With DFT-r2SCAN, we obtain for Ti2TaAl5 (P4/mmm) a calculated Eg of 0.00 eV. Calculations on IrAl3 (P63/mmc) (-4.5% biaxial strain in the (0001) plane, other dimensions held) with optB88-vdW yield a calculated Eg of 0.00 eV. Calculations on CaBe2N2 (I4/mcm) with DFT-PBEsol yield a calculated Eg of 2.40 eV. With TPSS, we obtain for rhombohedral tetraaluminium tricarbide (+1% biaxial strain in the (0001) plane) a calculated Eg of 1.29 eV. When unstrained Al4C3 (R-3m) is measured, the band gap is 3.0 eV (approximate value). Calculations on TiPtSi (F4̄3m) with DFT-HSE06 yield a calculated Eg of 1.71 eV. Calculations on wurtzite BP (P63mc) (at 8 GPa) with mBJ yield a calculated Eg of 1.72 eV. As measured, BP (zinc blende, F-43m) at ambient pressure has a band gap of 2.0 eV. Calculations on half-Heusler NaZnAs with HSE06+D3(BJ) yield a calculated Eg of 0.70 eV. Calculations on AlBN₂ (R3m) with HSE06@PBE yield a calculated Eg of 4.46 eV. Calculations on GaBP₂ (P4̄m2) with HSE06@PBE yield a calculated Eg of 1.01 eV. With HSEsol, we obtain for CdZnSeTe (P3m1) a calculated Eg of 0.68 eV. Calculations on carborundum (SiC) (P6̄m2) with DFT (LDA) yield a calculated Eg of 1.46 eV. In experiments on SiC (phase not stated), the band gap is 3.23 eV (one of several polytypes). With GW (G₀W₀@PBE), we obtain for rock salt strontium monotelluride (Fm3̄m) a calculated Eg of 2.84 eV. Measurements on SrTe (Fm-3m) find a smallest direct gap of 3.6 eV (optical spectroscopy). Calculations on KO₃Br (R3m) with GW (G₀W₀@PBE) yield a calculated Eg of 6.12 eV. Calculations on Zn2STe (P-4m2) (+3% biaxial strain in the (001) plane) with HSEsol yield a calculated Eg of 1.86 eV. As measured, unstrained ZnS0.5Te0.5 (alloy) has a band gap of 2.36 eV. Calculations on Rb (Im-3m) (at 4 GPa) with DFT-r2SCAN yield a calculated Eg of 0.00 eV. Experimentally, Rb (Im-3m) at ambient pressure has a band gap of 0 eV (a metal, no gap). Calculations on Sr₆SnPbO₂ (Fm3̄m) with DFT-PBE yield a calculated Eg of 0.00 eV. Calculations on gallium(III) antimonide-I with r2SCANh yield a calculated Eg of 0.99 eV. Experimentally, it has a band gap of 0.7 eV (zincblende, 300 K). With DFT-r2SCAN, we obtain for CrB-type niobium monoboride (Cmcm) a calculated Eg of 0.00 eV. In experiments on it, the band gap is 0 eV (B_f, a metal, no gap). With MS2, we obtain for scandium trichloride (ScCl₃) (Pm3̄m) a calculated Eg of 3.18 eV. Calculations on zinc blende beryllium telluride with PBE+D4 yield a calculated Eg of 1.93 eV. Experiment gives BeTe (F-43m) a band gap of 2.8 eV. With vdW-DF2, we obtain for Pt (Fm-3m) a calculated Eg of 0.00 eV. When Pt (Fm-3m) is measured, the band gap is 0 eV (a metal, no gap). Calculations on TaGa₃ (I4/mmm) with DFT-PBE yield a calculated Eg of 0.00 eV. With DFT (LDA), we obtain for Ag₃Sb (P3̄m1) a calculated Eg of 0.00 eV. In experiments on Ag3Sb (phase not stated), the band gap is 0 eV (metallic, no gap). With HSEsol, we obtain for NaNCO (R3m) (-1.2% biaxial strain in the (0001) plane) a calculated Eg of 5.91 eV. Calculations on trilithium antimonide (Li₃Sb) (Fm3̄m) (-1.5% uniaxial strain along [111]) with HSE06@PBE yield a calculated Eg of 1.16 eV. When unstrained Li3Sb (β, Fm-3m) is measured, the band gap is 1.25 eV. With GW (G₀W₀@PBE), we obtain for brucite (MgH₂O₂) a calculated Eg of 7.62 eV. With optB88-vdW, we obtain for layered perovskite K₂MgF₄ a calculated Eg of 6.62 eV. Calculations on antifluorite disodium selenide (at 3 GPa) with GW (G₀W₀@PBEsol) yield a calculated Eg of 4.00 eV. Calculations on cubic disodium sulfide (+2% biaxial strain in the (001) plane, other dimensions held) with HSE06@PBE yield a calculated Eg of 3.33 eV. With DFT-PBEsol, we obtain for w-boron nitride (-0.8% biaxial strain in the (11-20) plane) a calculated Eg of 4.91 eV. Experimentally, unstrained BN (phase not stated) has a band gap of 6.4 eV (300 K, indirect). Calculations on GaAlSb₂ (P4̄m2) (+2.4% biaxial strain in the (001) plane, other dimensions held) with HSE06@PBE yield a calculated Eg of 0.71 eV. Calculations on Na2LiRh3O6 (C2/m) with HSE06@PBE yield a calculated Eg of 3.08 eV.